Calculated properties

r2SCAN run on Ti5Co3 (space group P4/mmm), at 3 GPa finished: unit-cell edge length a = 2.973 angstrom, lattice constant c = 12.59 angstrom, calculated density = 6.213 g/cm^3, average nearest-neighbor distance ⟨dNN⟩ = 2.575 angstrom, smallest first-neighbour distance of cobalt = 2.564 angstrom, distance from cobalt to the furthest atom in its first coordination sphere = 2.973 angstrom
HSE06 run on monoclinic Be3Pb3S2Se4 (space group Cm), -0.75% uniaxial strain along [010] finished: onset energy of strong light absorption (abs. coeff. 10/μm) = 2.499 eV, n at 193 nm = 2.017, optical constant k at λ = 193 nm = 2.021
r2SCAN run on triclinic ScPS2Se2 (space group P1) finished: electron effective mass m* = 1.01 m₀
PET-OMat-S (machine-learned potential) run on tetragonal Sn2NiU (space group P4/nmm) (remark: not the ground state) finished: VRH shear modulus G = 37.02 GPa, modulus of elasticity (Hill average) = 96.15 GPa, elastic tensor component C11 = 128.9 GPa, elastic tensor component C12 = 72.95 GPa, elastic tensor component C13 = 52.11 GPa, elastic tensor component C33 = 110.6 GPa
MACE-MPA-0+D3(BJ) (machine-learned potential) run on alpha-CF4 (space group C2/c), at 2 GPa finished: volume = 13 Å³/atom [experimental value: CF4 (C2/c) at ambient pressure: volume = 13.32 Å³/atom (diffraction)]
PBEsol run on orthorhombic PtNi2Co2Fe (space group Amm2), Amm2 order with 71% unlike pairs finished: net magnetization = 1.3 μ_B/atom
PBEsol run on tetragonal RuU2C2 (space group I4/mmm) finished: E_f = -0.2 eV per atom
LDA run on cubic Mn4MoTi (space group F-43m) (remark: doubtful: the average over energy may be far from the value at the Fermi level itself, and can even change the other way) finished: density of states N(E) averaged over approximately EF ± 0.2 eV = 1.636 states/eV per atom
PBEsol run on monoclinic Ni5Pd2Fe2 (space group C2/m), +3% biaxial strain in the (010) plane, other dimensions held finished: density of states N(E) averaged over approximately EF ± 0.2 eV = 0.866 states/eV per atom, degree of spin polarisation around EF = -63.67 %, largest atomic spin magnetic moment = 2.979 μ_B, strain energy = 27.07 meV per atom, average of the two in-plane principal stresses (tension taken as positive) = 11.44 GPa
PBEsol run on tetragonal Cu3Au4 (space group I4/mmm) finished: unit-cell edge length a = 2.922 angstrom, lattice constant c = 23.94 angstrom, calculated density = 15.90 g/cm^3, average nearest-neighbor distance ⟨dNN⟩ = 2.587 angstrom
PBEsol run on Pb3Zn2S4Se (space group R3m), on the lattice of Pb3Cd2S4Se finished: theoretical Eg = 0.4 eV
BLYP run on TiTaFePt (space group F-43m) finished: net magnetization = 0.3 μ_B/atom
r2SCAN run on beta-tridymite SiO2 (space group P63/mmc), +0.75% shear strain between [11-20] and [0001] finished: theoretical Eg = 6.0 eV [experimental value: unstrained SiO2 (amorphous, fused silica): band gap = 9.0 eV (298 K)]
MACE-MPA-0 (machine-learned potential) run on tetragonal CuPd5Mn2 (space group I4/mmm) finished: VRH shear modulus G = 58.68 GPa, modulus of elasticity (Hill average) = 154.6 GPa, elastic tensor component C11 = 225.2 GPa, elastic tensor component C12 = 71.91 GPa, elastic tensor component C13 = 124.0 GPa, elastic tensor component C33 = 177.3 GPa
vdW-DF-C09 run on tetragonal Ni2La3N6 (space group I4/mmm), at 3 GPa (remark: doubtful: the average over energy may be far from the value at the Fermi level itself, and can even change the other way) finished: density of states N(E) averaged over approximately EF ± 0.4 eV = 0.667 states/eV per atom
LDA+U run on Au3SO4F (space group P-43m) finished: density of states N(E) averaged over approximately EF ± 0.2 eV = 0.434 states/eV per atom
PBEsol run on monoclinic ZrHfIn2F10 (space group Cm), on the lattice of In2ZrTiF10 (remark: doubtful) finished: electron effective mass m* = 3.27 m₀
OFR2 run on Ir3Fe3Cu2 (space group Cmmm) finished: density of states N(E) averaged over approximately EF ± 0.2 eV = 0.876 states/eV per atom, degree of spin polarisation around EF = 10.53 %, largest atomic spin magnetic moment = 2.660 μ_B
r2SCAN run on rhombohedral strontium orthovanadate (Sr3V2O8) (space group R-3m), +1.5% uniaxial strain along [1-100], other dimensions held finished: strain energy = 0.989 meV per atom, longitudinal stress in uniaxial tension (+) or compression (−) = 1.808 GPa
PBEsol run on rhombohedral Cu8SF6 (space group R-3) finished: E_f = -0.8 eV per atom
MN15 run on monoclinic Ag2GeS3 (space group Cc), -3% biaxial strain in the (001) plane finished: theoretical Eg = 3.1 eV [experimental value: unstrained Ag2GeS3 (Cmc21): band gap = 1.98 eV (optical absorption edge)]
PBEsol run on rhombohedral Hg2Pb2S3Te (space group R3m) (remark: doubtful: the gap is so narrow that the bands may be inverted) finished: electron effective mass m* = 0.12 m₀
PBEsol+SOC run on hcp nickel (space group P6_3/mmc), -1.5% uniaxial strain along [0001] finished: net magnetization = 0.6 μ_B/atom [experimental value: unstrained Ni (Fm-3m): saturation moment per atom = 0.6 μB (bulk)]
rev-vdW-DF2 run on rhombohedral SnGe3Se2Te2 (space group R3m), -0.75% uniaxial strain along [1-100] finished: strain energy = 0.313 meV per atom, longitudinal stress in uniaxial tension (+) or compression (−) = -0.478 GPa
HSE06+D3 run on rhombohedral carbon oxysulfide (COS) (space group R3m) finished: lowest q = 0 optical phonon frequency ν_opt (minus sign if imaginary) = 85.88 1/cm
MACE-MPA-0 (machine-learned potential) run on rhombohedral Al3PtW2 (space group R-3m) finished: E_f = -0.2 eV per atom
HSE06 run on rhombohedral Al4CoRh2Ru (space group R-3m) finished: density of states N(E) averaged over approximately EF ± 0.2 eV = 0.133 states/eV per atom
LDA run on LiSc4Ru2 (space group R-3m) finished: density of states N(E) averaged over approximately EF ± 0.2 eV = 0.641 states/eV per atom
optB86b-vdW run on rhombohedral CrVTi3N5 (space group R3m) finished: density of states N(E) averaged over approximately EF ± 0.2 eV = 0.487 states/eV per atom, degree of spin polarisation around EF = 0.48 %, largest atomic spin magnetic moment = 2.098 μ_B
PBEsol run on orthorhombic Bi2S2Te (space group Immm) finished: E_f = -0.3 eV per atom
PBEsol run on rhombohedral GaZnCu2Y4 (space group R-3m) finished: volume = 21 Å³/atom
HISS run on KPrCdSe3 (space group Cmcm) finished: largest atomic spin magnetic moment = 1.992 μ_B